DFT results

Mo4Se2TeS5 (#8), on the lattice of Zr4Se2TeS5 by r²SCAN+rVV10 → computed energy band gap 0.00 eV
Cu2Ni3 (#166) by HSE06 → magnetization M 0.52 μB/atom
Ir2MoMg (#123) by PBEsol → ΔH_f -0.32 eV atom⁻¹
C4H10Cl2N6O4Zn (#14), at 4 GPa by PBEsol (remark: without LO-TO splitting) → highest phonon wavenumber at q = 0 (without LO–TO splitting) 3401 cm⁻¹
tetrataenite (FeNi), +1.12% shear strain between [001] and [100] by PBEsol+SOC → magnetization M 1.57 μB/atom; vs lab value: unstrained Fe0.5Ni0.5 (alloy, Fm-3m): saturation moment per atom = 1.56 μB (single crystal, 300 K, disordered, volume magnetization)
NOClF4 (I4cm), at 1 GPa by DD-PBE0 → computed energy band gap 5.05 eV
C32H26P2O4 (#2) by rVV10 → shear modulus (VRH average) 5.65 GPa, VRH-averaged elastic modulus E 15.06 GPa, Poisson's ratio (Hill) 0.333
Ruddlesden-Popper Ba2ZrO4 (I4/mmm), +2% uniaxial strain along [001] by PBEsol → median energy of optical excitations 7.988 eV, strain-induced change in total energy 3.087 meV/atom, uniaxial normal stress (compression negative) 3.100 GPa
BiLi9Sb2 (#71), -0.75% biaxial strain in the (001) plane by HSE06 → longest Li–X distance (X = first-shell neighbor) 3.326 Å, (001) out-of-plane strain 0.125 %
ZnBa3Se4 (#167), +0.8% uniaxial strain along [0001] by PBEsol → median energy of optical excitations 5.194 eV, strain-induced change in total energy 0.314 meV/atom, uniaxial normal stress (compression negative) 0.469 GPa
CrNa6S4 (#186), spins alternating (0001) planes by PBEsol → volume 21.5 Å3/atom
NiPdPtFe (#25) by PBEsol → longest Ni–X distance (X = first-shell neighbor) 2.666 Å
GaAl2Sc2N5 (#166) by r2SCAN → elastic-constant Debye temperature T_D 859.1 K
BiCsSSe (#160), +0.8% biaxial strain in the (0001) plane by HSE06 → computed direct band gap 2.190 eV, hole effective mass (harmonic mean over directions) 0.840 m₀, strain-induced change in total energy 0.864 meV/atom, mean in-plane normal stress in the tension-positive convention 0.530 GPa
WSr2O4 (#139), +3% biaxial strain in the (100) plane, other dimensions held by r2SCAN → computed energy band gap 0.00 eV
L10 PtV by r²SCAN+SOC (remark: doubtful: it includes the strain energy of another functional's geometry) → ΔH_f -0.60 eV atom⁻¹
Co2Ti3ZrSi2 (#6) by LDA (remark: doubtful: it includes the strain energy of another functional's geometry) → ΔH_f -0.64 eV atom⁻¹
AuRh2 (#164) by rSCAN → average DOS within approximately ±0.2 eV of the Fermi level 1.314 states/eV per atom, average electron speed at the Fermi level 3.582 10⁵ m/s
MgCdSeTe (#31) by SCAN → electron band mass 0.15 m₀
Sr3IrC3P2N (Pm) by r2SCAN → ΔH_f -0.52 eV atom⁻¹
Nb3Ru4C6 (#166) by SOGGA11 → ΔH_f -0.28 eV atom⁻¹
IrRuSc4 (#97), at 4 GPa by HSE06 → computed energy band gap 0.00 eV
wurtzite HgSe by HSE03 → volume 29.8 Å3/atom; vs lab value: HgSe (F-43m): volume = 28.07 Å³/atom (diffraction)
Ag2V3TiTa6 (#107), on the lattice of Zr6TiV3Ag2 by r2SCAN → computed energy band gap 0.00 eV